Simulation summary

crystal & symmetry & functional & V/N [Å³/atom] & measured \\
\hline
LuCu6O8Br & Fm-3m, #225 & r²SCAN & 12 & - \\
gallium rhodium selenide GaRh2Se4 & Fd-3m, #227 & r²SCAN & 21 & - \\
Sc-Hf-Cu-Sn compound ScHfCu2Sn2 & P3m1, #156 & r²SCAN & 19 & - \\
Cs6PoO6 & R-3, #148 & r²SCAN & 25 & - \\
Ba4GeI3 & P2/c, #13 & r2SCAN+rVV10 & 43 & - \\
Ba-Pt-Zn compound BaPtZn3 & Imma, #74 & r²SCAN & 22 & - \\
AgSbF6 & P-31c & r²SCAN & 16 & AgSbF6 (Ia-3): volume 14.70 Å³/atom (diffraction) \\
V-Rh-Zn-Ga compound VRh4Zn2Ga & P4/mmm, #123 & r²SCAN & 13 & - \\
MnAuSe2 & R-3m & r²SCAN & 23 & - \\
cesium strontium bromide Cs3Sr2Br7 & I4/mmm, #139 & r2SCAN+rVV10 & 43 & - \\
strontium neptunium vanadium oxide Sr2NpVO6 & P21/c, #14 & r²SCAN & 14 & - \\
Ti2O3F & Pnnm & r2SCAN+U & 11 & - \\